First-principles data

BaMg3Se4 in P63/mmc by BEEF-vdW => calculated E_gap 1.7 eV
FeBaTeO6 in P312 by TASK (remark: doubtful: the cells may be in different spin or electronic states, so their differences needn't come from the stated change) => calculated E_gap 0.0 eV
Na4BaSb2 in R-3m by B3PW91 => calculated E_gap 1.7 eV
lithium tantalate in Cmmm by HSE06 hybrid DFT => calculated E_gap 3.8 eV; vs experiment: LiTaO3 (R3c): band gap 4.53 eV (powder, diffuse reflectance)